Computed values

## LaNi2As2 (space group I4/mmm)
PBE results
D(E) averaged from about 0.2 eV below to about 0.2 eV above E_F: 0.509 states/eV per atom

## BaTi2HfO6 (space group P4/mmm), at 16 GPa
r2SCAN results
D(E) averaged from about 0.2 eV below to about 0.2 eV above E_F: 0.433 states/eV per atom

## Ga2NAs (space group P3m1), on the lattice of Ga2NP
r2SCAN+rVV10 results
D(E) averaged from about 0.2 eV below to about 0.2 eV above E_F: 0.062 states/eV per atom

## Ti3S4Se2, two-dimensional crystal
PW91 results
D(E) averaged from about 0.2 eV below to about 0.2 eV above E_F: 0.214 states/eV per atom

## L12 PdPt3
PBE results
D(E) averaged from about 0.2 eV below to about 0.2 eV above E_F: 1.867 states/eV per atom
mean magnitude of the group velocity on the Fermi surface: 2.921 10⁵ m/s
arithmetic mean of the Voigt and Reuss shear moduli: 59.68 GPa
modulus of elasticity (Hill average): 164.8 GPa
C11: 287.1 GPa
C12: 202.9 GPa

## Pt (space group Fm-3m)
PBE results
D(E) averaged from about 0.2 eV below to about 0.2 eV above E_F: 1.888 states/eV per atom
mean magnitude of the group velocity on the Fermi surface: 4.041 10⁵ m/s
arithmetic mean of the Voigt and Reuss shear moduli: 55.80 GPa
modulus of elasticity (Hill average): 155.8 GPa
C11: 307.8 GPa
C12: 220.1 GPa
experiment: shear modulus 61 GPa (polycrystal, 291 K, pure, cast), Young's modulus 168 GPa (fcc), C11 346.7 GPa (fcc, 298 K), C12 245.8 GPa (single crystal, 300 K, inelastic X-ray scattering)

## LaMn2Ge2 (space group I4/mmm, tetragonal), -3% biaxial strain in the (001) plane
PBE results
D(E) averaged from about 0.2 eV below to about 0.2 eV above E_F: 0.655 states/eV per atom
spin polarisation near the Fermi level: -20.35 %
largest on-site spin moment: 2.154 μ_B
total energy per atom referenced to zero strain: 18.42 meV/atom
average in-plane stress (σ_xx + σ_yy)/2 (tensile > 0): -5.174 GPa
experiment: unstrained LaMn2Ge2 (I4/mmm): ordered moment 3 μB (for Mn, 2 K, neutron diffraction)

## PtAl7 (space group Cmmm)
LDA results
remark: doubtful: the k-mesh, or the interpolation on it, may be too coarse
D(E) averaged from about 0.2 eV below to about 0.2 eV above E_F: 0.360 states/eV per atom

## RhHgPb4 (space group I422, tetragonal), +1.5% uniaxial strain along [100], other dimensions held
PBE results
D(E) averaged from about 0.2 eV below to about 0.2 eV above E_F: 0.599 states/eV per atom
total energy per atom referenced to zero strain: 1.169 meV/atom
uniaxial stress (tension positive): 1.031 GPa

## tellurium (space group Pm-3m, cubic), -0.75% biaxial strain in the (110) plane
PBEsol results
D(E) averaged from about 0.2 eV below to about 0.2 eV above E_F: 0.562 states/eV per atom
total energy per atom referenced to zero strain: 1.002 meV/atom
average in-plane stress (σ_xx + σ_yy)/2 (tensile > 0): -0.660 GPa

## L10 NiCo
PBEsol results
D(E) averaged from about 0.2 eV below to about 0.2 eV above E_F: 1.108 states/eV per atom
mean magnitude of the group velocity on the Fermi surface: 3.353 10⁵ m/s
spin polarisation near the Fermi level: -73.33 %
largest on-site spin moment: 1.651 μ_B
experiment: NiCo (alloy, Fm-3m): ordered moment 1.8 μB (for Co, neutron diffuse scattering)

## Nb2SnMoS8, two-dimensional crystal
GFN1-xTB (tight binding) results
D(E) averaged from about 0.2 eV below to about 0.2 eV above E_F: 0.613 states/eV per atom

## Ge2SiC (space group P-4m2), +2% biaxial strain in the (001) plane
PBE results
D(E) averaged from about 0.2 eV below to about 0.2 eV above E_F: 0.063 states/eV per atom
total energy per atom referenced to zero strain: 7.696 meV/atom
average in-plane stress (σ_xx + σ_yy)/2 (tensile > 0): 3.579 GPa

## CrWN2 (space group Imm2)
PBEsol results
D(E) averaged from about 0.2 eV below to about 0.2 eV above E_F: 0.589 states/eV per atom
mean magnitude of the group velocity on the Fermi surface: 2.753 10⁵ m/s
spin polarisation near the Fermi level: 27.04 %
largest on-site spin moment: 1.319 μ_B

## LuAuPF (space group R3m)
revPBE+D3(BJ) results
D(E) averaged from about 0.2 eV below to about 0.2 eV above E_F: 0.281 states/eV per atom
mean magnitude of the group velocity on the Fermi surface: 3.269 10⁵ m/s

## CuSe (space group F-43m)
PBE+D4 results
D(E) averaged from about 0.2 eV below to about 0.2 eV above E_F: 0.811 states/eV per atom
mean magnitude of the group velocity on the Fermi surface: 5.255 10⁵ m/s
arithmetic mean of the Voigt and Reuss shear moduli: 9.33 GPa
modulus of elasticity (Hill average): 26.93 GPa
C11: 84.15 GPa
C12: 75.15 GPa

## HfWTi2Si4 (space group Pm, monoclinic), +1.5% biaxial strain in the (001) plane
PBEsol results
D(E) averaged from about 0.2 eV below to about 0.2 eV above E_F: 0.574 states/eV per atom
total energy per atom referenced to zero strain: 6.009 meV/atom
average in-plane stress (σ_xx + σ_yy)/2 (tensile > 0): 4.302 GPa

## PbSiCSn (space group R3m, rhombohedral), +2.25% shear strain between [1-100] and [0001]
LDA results
D(E) averaged from about 0.2 eV below to about 0.2 eV above E_F: 0.317 states/eV per atom
mean magnitude of the group velocity on the Fermi surface: 9.067 10⁵ m/s
total energy per atom referenced to zero strain: -0.099 meV/atom
τ: -0.056 GPa

## LaPd2Si2 (space group I4/mmm, tetragonal)
PBE results
D(E) averaged from about 0.2 eV below to about 0.2 eV above E_F: 0.519 states/eV per atom
intraband plasma frequency ω_p (isotropic average): 5.015 eV
ω_p (basal plane): 4.352 eV
ω_p ∥ c: 6.130 eV
(ρλ)_avg over directions: 12.28 10⁻¹⁶ Ω m²
ρ_0λ within the basal plane: 15.66 10⁻¹⁶ Ω m²

## VZn2Ge (space group P4/mmm), on the lattice of HfZn2Ge
PBEsol results
D(E) averaged from about 0.2 eV below to about 0.2 eV above E_F: 0.975 states/eV per atom
mean magnitude of the group velocity on the Fermi surface: 2.926 10⁵ m/s
spin polarisation near the Fermi level: 56.89 %
largest on-site spin moment: 1.334 μ_B

## PbVN2 (space group R-3m)
r2SCAN results
remark: doubtful
D(E) averaged from about 0.2 eV below to about 0.2 eV above E_F: 0.286 states/eV per atom

## Ba2HfVO6 (space group P4/mmm, tetragonal)
PBE results
D(E) averaged from about 0.2 eV below to about 0.2 eV above E_F: 0.264 states/eV per atom
spin polarisation near the Fermi level: 99.86 %
largest on-site spin moment: 0.962 μ_B

## NbMo (space group Pm-3m, cubic)
revTPSS results
D(E) averaged from about 0.2 eV below to about 0.2 eV above E_F: 0.585 states/eV per atom

## hafnium digermanide (space group Cmcm, orthorhombic), +0.5% biaxial strain in the (001) plane
r2SCAN results
D(E) averaged from about 0.2 eV below to about 0.2 eV above E_F: 0.267 states/eV per atom
total energy per atom referenced to zero strain: 0.624 meV/atom
average in-plane stress (σ_xx + σ_yy)/2 (tensile > 0): 1.172 GPa

## Na2ZrWS4 (space group P-6m2, hexagonal), +1% biaxial strain in the (11-20) plane
PBE results
D(E) averaged from about 0.2 eV below to about 0.2 eV above E_F: 0.718 states/eV per atom
total energy per atom referenced to zero strain: 0.595 meV/atom
average in-plane stress (σ_xx + σ_yy)/2 (tensile > 0): 0.793 GPa

## MoFe (space group Cmme), +2% uniaxial strain along [100], other dimensions held
LDA results
D(E) averaged from about 0.2 eV below to about 0.2 eV above E_F: 0.786 states/eV per atom
spin polarisation near the Fermi level: -3.87 %
largest on-site spin moment: 2.191 μ_B

## IrCuSbAs (space group P3m1, trigonal)
PBE results
D(E) averaged from about 0.2 eV below to about 0.2 eV above E_F: 0.653 states/eV per atom
mean magnitude of the group velocity on the Fermi surface: 4.923 10⁵ m/s

## Mn2Fe2PtNi5 (space group P4mm, tetragonal), -0.5% uniaxial strain along [001]
PBEsol results
D(E) averaged from about 0.2 eV below to about 0.2 eV above E_F: 1.008 states/eV per atom
spin polarisation near the Fermi level: -45.01 %
largest on-site spin moment: 3.365 μ_B

## Ti2CS2 (space group I4/mmm, tetragonal), at 4 GPa
PBE results
remark: doubtful
D(E) averaged from about 0.2 eV below to about 0.2 eV above E_F: 0.279 states/eV per atom

## Ti3Co2NiSi3 (space group Amm2, orthorhombic), +3% uniaxial strain along [100]
PBEsol results
D(E) averaged from about 0.2 eV below to about 0.2 eV above E_F: 0.720 states/eV per atom
total energy per atom referenced to zero strain: 7.143 meV/atom
uniaxial stress (tension positive): 6.340 GPa

## Mn2Co2PdNi3 (space group Pmm2, orthorhombic)
PBEsol results
D(E) averaged from about 0.2 eV below to about 0.2 eV above E_F: 1.261 states/eV per atom
spin polarisation near the Fermi level: 17.30 %
largest on-site spin moment: 3.245 μ_B

## hexagonal rhenium diboride, at 4 GPa
r2SCAN results
D(E) averaged from about 0.2 eV below to about 0.2 eV above E_F: 0.195 states/eV per atom
melting temperature: 2649 K
experiment: ReB2 (P63/mmc) at ambient pressure: melting point 2400 °C